{"compound": "Pb2 S3 Se1", "space_group": "Pmc2_1, No. 26", "method": "DFT (r2SCAN)", "formation energy from the elements [eV/atom]": -0.41}
{"compound": "C12H16CdN2O8", "space_group": "C2/m, No. 12", "system": "external pressure of 3 GPa", "method": "rVV10", "volume [Å³ per atom]": 8.6, "experiment": "C12H16CdN2O8 (C2/m) at ambient pressure: volume = 9.86 Å³/atom (293 K, diffraction)"}
{"compound": "MgBePbSiAs4", "space_group": "C2", "method": "PET-MAD-S 1.6+D3(BJ) (machine-learned potential)", "formation energy from the elements [eV/atom]": -0.22}
{"compound": "Ir2 Rh1 Se8", "space_group": "P-1, No. 2", "method": "hybrid DFT (HSE06)", "density of electronic states g(E) within roughly 0.4 eV on either side of the Fermi level [states/eV per atom]": 0.298}
{"compound": "Al1 Rh2 Ti1", "space_group": "Fm-3m, No. 225", "method": "MACE-MPA-0 (machine-learned potential)", "formation energy from the elements [eV/atom]": -1.00}
{"compound": "Hf4 Mn5 Zr1", "space_group": "P4/mmm, No. 123", "system": "non-spin-polarized", "method": "DFT (PBEsol)", "computed E_g [eV]": 0.00}
{"compound": "C1 Li1 Ti2", "space_group": "R-3m, No. 166", "method": "DFT (PBEsol)", "volume [Å³ per atom]": 14.9}
{"compound": "Y5Ga3", "space_group": "P63/mcm", "method": "PET-OMAD-S (machine-learned potential)", "formation energy from the elements [eV/atom]": -0.52}
{"compound": "Ag1 Cu1", "space_group": "P2_1/m, No. 11", "system": "uniaxially strained by -1.5% along [001]", "method": "EAM (force field)", "strain energy [meV per atom]": 0.908, "σ (uniaxial, tension positive) [GPa]": -1.361}
{"compound": "K1 Te6 U2", "space_group": "Immm, No. 71", "system": "uniaxially strained by +0.75% along [001]", "method": "DFT (PBEsol)", "unit-cell parameter a [Å]": 4.146, "unit-cell edge length b [Å]": 6.044, "lattice parameter c [Å]": 23.34, "density ρ [g cm⁻³]": 7.273, "average nearest-neighbor distance ⟨d_NN⟩ [Å]": 3.097, "minimum distance from K to its nearest neighbors [Å]": 3.584}
{"compound": "C2 Cd1 Ge1 Zr4", "space_group": "P-6m2, No. 187", "method": "MS-B86bl", "density of electronic states g(E) within roughly 0.2 eV on either side of the Fermi level [states/eV per atom]": 0.489}
{"compound": "Mo2Co5Rh", "space_group": "Amm2", "method": "hybrid DFT (HSE06)", "density of electronic states g(E) within roughly 0.2 eV on either side of the Fermi level [states/eV per atom]": 0.439, "electron spin polarization in an energy window around E_F [%]": 26.81, "maximum site-projected spin moment [Bohr magnetons]": 1.708}
{"compound": "C2 Cr2 Mo3 N3", "space_group": "I4mm, No. 107", "method": "DFT (r2SCAN)", "remark": "doubtful", "density of electronic states g(E) within roughly 0.2 eV on either side of the Fermi level [states/eV per atom]": 0.410, "electron spin polarization in an energy window around E_F [%]": -0.51, "maximum site-projected spin moment [Bohr magnetons]": 2.763}
{"compound": "CrF3", "space_group": "Pm-3m", "method": "DFT (PBEsol)", "magnetic moment per atom [Bohr magnetons per atom]": 0.75}
{"compound": "Ce1 Ga1", "space_group": "Cmcm, No. 63", "system": "(001) biaxial strain, ε = -2%", "method": "DFT (PBEsol)", "volume [Å³ per atom]": 23.5}
{"compound": "Hf1 Si4 Ti2 W1", "space_group": "Pmm2, No. 25", "method": "MS-B86bl", "volume [Å³ per atom]": 15.5}